Within r2SCAN+rVV10 shifted to the HSE06 gap, CaSe in R3m is found to have a long-wavelength index of refraction of 2.26, a clamped-ion dielectric permittivity ε(∞) of 5.11, a refractive index n (λ = 589 nm) of 2.38, a Δn(λ → ∞) of 0.078, a 589 nm birefringence of 0.098 and a V-number of 15. Experiment gives CaSe (B1, Fm-3m) a refractive index of 2.274 (at 589 nm). Experiment gives CaSe (rock-salt, Fm-3m) an electronic permittivity of 5.1.
CsAlGeO4 in Imm2 was studied in r2SCAN meta-GGA, where its absolute value of the nuclear quadrupole coupling constant of germanium equals 25.5 MHz and its highest NQR transition frequency for Ge equals 4.25 MHz.
CaMnOS in Cmc2₁ was studied in r2SCAN meta-GGA, where its volume equals 18.1 Å3/atom.
Within r2SCAN meta-GGA, La₂TeO₆ in P321 is found to have a theoretical smallest direct gap including spin–orbit coupling (SOC) of 3.58 eV. Measurements on La2TeO6 (P212121) find an optical gap of 4.3 eV (roughly, at an unstated temperature, from a diffuse-reflectance Tauc plot, on a powder).
Within r2SCAN meta-GGA, LaMg₉Rh₃ in C2/m is found to have an absorptive part of the interband relative permittivity at 3 eV of 8.9 and an absorptive part of the interband relative permittivity at 5 eV of 4.4.
CaMg₂Au₄Al in R3̄m was studied in r2SCAN meta-GGA, where its reflectivity (450 nm) equals 71 %, its reflectivity (550 nm) equals 66 %, its reflectivity (633 nm) equals 69 % and its reflectivity (650 nm) equals 70 %.
Sr₂LaGaO in P4/mmm was studied in r2SCAN+rVV10, where its Bader volume averaged over Sr sites equals 20.2 Å^3, its Bader volume averaged over La sites equals 27.1 Å^3, its Bader volume averaged over Ga sites equals 46.6 Å^3 and its Bader volume averaged over O sites equals 14.5 Å^3.
YCu₂Al₅ in Immm was studied in r2SCAN meta-GGA, where its volume-normalised absorption cross-section of a small spherical particle in water over 400–700 nm equals 8.9 μm²/μm³ and its volume-normalised absorption cross-section of a small spherical particle in water over 700–1350 nm equals 3.8 μm²/μm³.
Within r2SCAN meta-GGA, MnPt4Zn5 in Pmma is found to have a d ln M/d ln V of 0.70 and a hydrostatic bulk modulus of 161 GPa.
Within r2SCAN meta-GGA, NbMnFe₄ in F4̄3m (remark: metallic, and in good metals electrons carry most of the heat) is found to have a PBEsol Wiedemann-Franz electronic thermal conductivity κ_el at room temperature of 35 W m-1 K-1, a bulk-to-shear modulus ratio of 1.60, a P-wave velocity V_P of 6.14 km/s, a transverse sound velocity of 3.58 km/s, an average sound velocity of 3.97 km/s, a Debye temperature of 501 K and a lower limit of lattice thermal conductivity of 1.3 W m-1 K-1.
Within r2SCAN+rVV10, Cs₈Au₄HCl₃ in R3̄m is found to have an energy above the ground-state hull of 79 meV per atom, a cohesion energy of 2.73 eV/atom, a density of 4.79 g cm⁻³ and a formation energy E_f calculated with spin–orbit coupling (SOC) of -0.965 eV/atom.
Within r2SCAN+rVV10, La₆GeTe₅ in C2/m is found to have a Bader volume averaged over La sites of 24.7 Å^3, a Bader volume averaged over Ge sites of 37.9 Å^3 and a Bader volume averaged over Te sites of 42.8 Å^3.
Li₅GaGe₂O₈ in P2₁ was studied in r2SCAN meta-GGA, where its formation energy from the elements equals -2.14 eV/atom.
PrNi₉Si₂ in I4₁/amd was studied in r2SCAN meta-GGA, where its L* (CIELAB colour) equals 85, its CIELAB a* equals -1, its b* equals 4 and its CIELAB chroma equals 4.
Within r2SCAN meta-GGA, SrZn2N2 in P-3m1 is found to have an avg. Bader charge (Sr) of 1.43 e, an avg. Bader charge (Zn) of 0.92 e and an avg. Bader charge (N) of -1.64 e.
Ba₂Mg₃In₂ in C2/m was studied in r2SCAN meta-GGA, where its Fermi-level DOS projected onto Ba 5d orbitals (per eV per Ba atom) equals 0.75, its Fermi-level DOS projected onto In 5s orbitals (per eV per In atom) equals 0.049 and its Fermi-level DOS projected onto In 5p orbitals (per eV per In atom) equals 0.58.
Na2ErPuO6 in R-3 was studied in r2SCAN shifted to the HSE06 gap, where its long-wavelength index of refraction equals 2.14, its clamped-ion dielectric permittivity ε(∞) equals 4.57, its refractive index n (λ = 589 nm) equals 2.26, its Δn(λ → ∞) equals 0.013, its 589 nm birefringence equals 0.019 and its V-number equals 11.
Within r2SCAN meta-GGA, Y₂Mn₁₂GaGe₁₁ in P6mm is found to have an avg. Bader charge (Y) of 1.63 e, an avg. Bader charge (Mn) of 0.25 e, an avg. Bader charge (Ga) of -0.11 e and an avg. Bader charge (Ge) of -0.56 e.
Within r2SCAN meta-GGA, TaNbIr₂Ge₂ in Pm is found to have a Ge 4s orbital occupancy per atom of 1.4, a centroid of the occupied Ge 4s PDOS (E_VBM = 0) of -8.91 eV, a Ge 4p orbital occupancy per atom of 3.0 and a centroid of the occupied Ge 4p PDOS (E_VBM = 0) of -3.14 eV.
Within r2SCAN meta-GGA, TmCoGe2 in Cmcm is found to have a mean imaginary dielectric constant ε₂ due to interband transitions at wavelengths of 800 to 2500 nm of 23.
Within r2SCAN meta-GGA, Ca₄MgSi₂N₆ in Fddd is found to have a Bader volume averaged over Ca sites of 12.5 Å^3, a Bader volume averaged over Mg sites of 5.8 Å^3, a Bader volume averaged over Si sites of 3.3 Å^3 and a Bader volume averaged over N sites of 18.8 Å^3.
Within r2SCAN+rVV10, Li₂C₅O₅·2H₂O in C2/c is found to have a hydrostatic pressure coefficient of the energy gap of -39.6 meV/GPa, a theoretical derivative of the band gap with respect to ln V of 1.03 eV, a theoretical direct band gap deformation potential ∂E_g,dir/∂ln V of 1.91 eV and a hydrostatic bulk modulus of 26.0 GPa.
Ca₂MgAg in Amm2 was studied in r2SCAN meta-GGA, where its avg. Bader charge (Ca) equals 1.27 e, its avg. Bader charge (Mg) equals -0.32 e and its avg. Bader charge (Ag) equals -2.23 e.
Within r2SCAN+U, Sr2FeScO5 in Cmc21 is found to have a separation of the two highest valence bands in the VBM spin channel of 0.07 eV.
HfZrPd₂ in P4/mmm was studied in r2SCAN meta-GGA, where its unscreened Drude ħω_p equals 6.41 eV, its smallest principal value of unscreened ħω_p equals 6.34 eV, its lowest plasmon frequency equals 11.61 eV, its plasmonic figure of merit −ε′/ε″ at 633 nm equals 1.1, its total solar absorptance of an opaque surface equals 33 % and its luminous transmittance of a 10 nm thick film equals 52 %.
CaGa₂Bi₂ in R3̄m was studied in r2SCAN+rVV10, where its avg. Bader charge (Ca) equals 1.40 e, its avg. Bader charge (Ga) equals 0.26 e and its avg. Bader charge (Bi) equals -0.95 e.
Sr₃Zn₂Bi₄ in C2/m was studied in r2SCAN+rVV10, where its reflectivity (450 nm) equals 50 %, its reflectivity (550 nm) equals 44 %, its reflectivity (633 nm) equals 43 % and its reflectivity (650 nm) equals 44 %.
LaSnOSe₂ in P4/nmm was studied in r2SCAN+rVV10, where its volume equals 23.6 Å3/atom.
Tm₂Ni₂₁B₆ in Fm3̄m was studied in r2SCAN meta-GGA, where its B_0 equals 222 GPa.
SrIrCu₂ in R3m was studied in r2SCAN meta-GGA, where its wavelength at the reflectance minimum equals 600 nm and its minimum reflectance of the dip equals 46 %.
Within r2SCAN+rVV10, C₂₂H₁₈CdN₈O₈ in P1̄ is found to have a bulk-to-shear modulus ratio of 2.70, a P-wave velocity V_P of 3.94 km/s, a transverse sound velocity of 1.96 km/s, an average sound velocity of 2.20 km/s, a Debye temperature of 309 K and a lower limit of lattice thermal conductivity of 0.97 W m-1 K-1.
Within r2SCAN meta-GGA, Ca3Ni2Sn4 in C2/m is found to have a L* (CIELAB colour) of 73, a CIELAB a* of 6, a b* of -3 and a CIELAB chroma of 7.